First-principles data

formula	symmetry	system	functional	remark	magnetization M [μB per atom]	experiment
MnFeCo₂Ni₄	Pmm2	biaxially strained by -4.5% in the (001) plane, cell otherwise fixed	PBEsol	-	1.2	-
Sr₂Rh₄NiBi₃	P-4m2	-	PBEsol	-	0.1	-
Ag₅Mn₂Sb	I4mm	-	HSE06	-	0.0	-
Cs₂RbCuF₆	Fm-3m	-	LDA	-	0.2	-
Co₂NiCu	P2₁/m	+3% strain applied along the [100] axis	r2SCAN	-	1.1	-
Fe₂CoNi	P4/mmm	ε_biax = -4.5% in the (110) plane	WC	-	1.9	-
Ti₂MnCdC	I4/mmm	lattice parameters set to Sc₂MnCdC values	PBEsol	-	0.0	-
Co₂PdCu₂	C2/m	ferromagnetic alignment	r2SCAN	-	0.8	-
Ta₂Co₃Ir	R-3m	-	LDA	-	0.3	-
NiWO₄	P2/c	-	HSEsol	-	0.3	-
Cr₃GaC₂	P6₃/mmc	+1% uniaxial deformation along [11-20], cell otherwise fixed	HSE06	-	1.1	-
Co₂PdGeSi₂	P4/mmm	at 3 GPa	PBEsol	-	0.2	-
Gd₂B₃C₂	Cmmm	-0.75% strain applied along the [001] axis	HSEsol	-	2.1	-
MnCr₂SnO₆	R3	-	PBEsol+SOC	-	0.1	-
Y₆IrO₁₂	R-3	+3% strain applied along the [0001] axis	r2SCAN	-	0.2	-
RuAg₃Co₂	P3m1	-	rSCAN	-	0.9	-
FeIr₄Si₂	R-3m	-	BLYP	-	0.5	-
FeCo5Li2	I4/mmm	-0.8% uniaxial strain along [100]	r2SCAN	-	1.4	-
CoPtPdNi5	P4/mmm	-0.5% uniaxial strain along [110]	r2SCAN	-	0.8	-
K₂TiFCl₄	P4/mmm	-	PBEsol	-	0.1	-
D03-ordered Fe₃Al	-	ε_biax = -2% in the (111) plane	LDA	-	0.8	unstrained Fe3Al (Fm-3m): saturation moment per atom 1.3 μB
CoPt₃Al₂	P4mm	lattice parameters set to CoNi₃Al₂ values	optB88-vdW	doubtful	0.1	-
URhAl	P-62m	-	PBEsol	-	0.6	net moment 0.35 μB/atom (at 2 K, by magnetometry, on a single crystal)
SmIn₂O₄Cl	P4/mmm	lattice parameters set to SmBi₂O₄Cl values	r2SCAN	-	0.6	-
Ni₃Fe₂VO₈	R-3m	-	r2SCAN	-	0.2	-
cubic perovskite BaVO₃	-	+3% strain applied along the [111] axis	PBEsol	doubtful	0.1	-
MnRh₂Al₄	R-3m	lattice parameters set to MnCo₂Al₄ values	LDA	-	0.4	-
Fe₂Pt	C2/m	at 3 GPa	PBEsol	-	1.9	-
TiVCrN₃	P3m1	-	WC	-	0.4	-
FePtPdNi	I-4m2	-	LDA	-	1.1	-
Ni₂Cu₃Au₃	P2/m	-	AM05+SOC	-	0.0	-
BaSrCrSnO₆	F-43m	ε_biax = +3% in the (001) plane	HSE03	-	0.2	-